Simulation summary

We ran r2SCAN meta-GGA on Rb<sub>2</sub>SrCdAs<sub>2</sub> [P-4m2] (remark: without LO-TO splitting) and found that its highest phonon wavenumber at q = 0 (without LO–TO splitting) is 193 1/cm.
When LiCu<sub>2</sub>BiS<sub>4</sub> [I-42m] is calculated with HSE06 hybrid DFT (remark: without LO-TO splitting), the highest phonon wavenumber at q = 0 (without LO–TO splitting) is 379 1/cm.
When MgY<sub>2</sub>SiO<sub>6</sub> [R-3] is calculated with r2SCAN meta-GGA (remark: without LO-TO splitting), the highest phonon wavenumber at q = 0 (without LO–TO splitting) is 785 1/cm.
We ran r2SCAN+rVV10 on ZrSe<sub>2</sub> [P6<sub>3</sub>mc] (on the lattice of TiSe2) (remark: without LO-TO splitting) and found that its highest phonon wavenumber at q = 0 (without LO–TO splitting) is 299 1/cm.
We ran GGA-PBEsol on NbTaV [Imma] (+4.5% shear strain between [100] and [001]) (remark: without LO-TO splitting) and found that its highest phonon wavenumber at q = 0 (without LO–TO splitting) is 343 1/cm.
We ran r2SCAN meta-GGA on PtPd<sub>3</sub> [R-3m] (remark: without LO-TO splitting) and found that its highest phonon wavenumber at q = 0 (without LO–TO splitting) is 218 1/cm.
We ran GGA-PBEsol on BaSrPtI [P2<sub>1</sub>/m] (remark: without LO-TO splitting) and found that its highest phonon wavenumber at q = 0 (without LO–TO splitting) is 133 1/cm.
When Sr3In2SnGe [Imm2] is calculated with SevenNet-l3i5 (machine-learned potential) (remark: without LO-TO splitting), the highest phonon wavenumber at q = 0 (without LO–TO splitting) is 161 1/cm.
When SrPbF<sub>6</sub> [R-3] (+6.75% shear strain between [1-100] and [11-20]) is calculated with GGA-PBEsol (remark: without LO-TO splitting), the highest phonon wavenumber at q = 0 (without LO–TO splitting) is 536 1/cm.
When CdIn<sub>2</sub>SiN<sub>4</sub> [I-42m] (at 5 GPa) is calculated with MACE-MPA-0 (machine-learned potential) (remark: without LO-TO splitting), the highest phonon wavenumber at q = 0 (without LO–TO splitting) is 754 1/cm.
When chalcopyrite MgSiAs<sub>2</sub> (+3.6% shear strain between [001] and [100]) is calculated with r2SCAN meta-GGA (remark: without LO-TO splitting), the highest phonon wavenumber at q = 0 (without LO–TO splitting) is 394 1/cm.
We ran HSE06 hybrid DFT on chalcopyrite CuGaSe<sub>2</sub> (-1.6% uniaxial strain along [100]) (remark: without LO-TO splitting) and found that its highest phonon wavenumber at q = 0 (without LO–TO splitting) is 250 1/cm. In the lab, unstrained CuGaSe2 (I-42d) shows a highest zone-centre phonon of 257 cm⁻¹ (polarised infrared reflectivity).
When BiGaO<sub>2</sub>S [P4mm] is calculated with DFT-LDA (remark: without LO-TO splitting), the highest phonon wavenumber at q = 0 (without LO–TO splitting) is 525 1/cm.
We ran r2SCAN meta-GGA on NaLi2ScP2 [P-3m1] (remark: without LO-TO splitting) and found that its highest phonon wavenumber at q = 0 (without LO–TO splitting) is 493 1/cm.
When HfNbC [R3m] is calculated with PET-OMAD-S (machine-learned potential) (remark: without LO-TO splitting), the highest phonon wavenumber at q = 0 (without LO–TO splitting) is 598 1/cm.
We ran r2SCAN meta-GGA on CaPdH<sub>6</sub> [R-3m] (remark: without LO-TO splitting) and found that its highest phonon wavenumber at q = 0 (without LO–TO splitting) is 2047 1/cm.